DFT results

r2SCAN predicts that LaNi2SbN (Cmcm, #63) has a bulk modulus B0 of 127 GPa.
r2SCAN predicts that Ta6Cr5Al (Immm, #71) has a bulk modulus B0 of 207 GPa.
r2SCAN predicts that SrCo2GaN (Cmcm, #63) has a bulk modulus B0 of 97 GPa.
r²SCAN+rVV10 predicts that Sn4SbTeSe2 (P2/m, #10) has a bulk modulus B0 of 54 GPa.
r2SCAN predicts that SrB2S4 (Cccm) has a bulk modulus B0 of 48 GPa.
r2SCAN gives Bi2O3 (P-421c) a bulk modulus B0 of 35 GPa. When it is measured, the bulk modulus is 38 GPa (powder, synchrotron X-ray diffraction in a diamond anvil cell).
r2SCAN gives SrLaCu2As2 (P-3m1, #164) a bulk modulus B0 of 76 GPa.
r2SCAN predicts that AuCd-type MoIr has a bulk modulus B0 of 332 GPa.
r2SCAN predicts that NiIr (Pmmn, #59) has a bulk modulus B0 of 274 GPa.
r2SCAN gives Cu4AgAu5 (P4/mmm, #123) a bulk modulus B0 of 150 GPa.
r2SCAN gives CuAsSe (Pnma, #62) a bulk modulus B0 of 68 GPa.
r2SCAN gives CrMn4Ga (C2/m) a bulk modulus B0 of 86 GPa.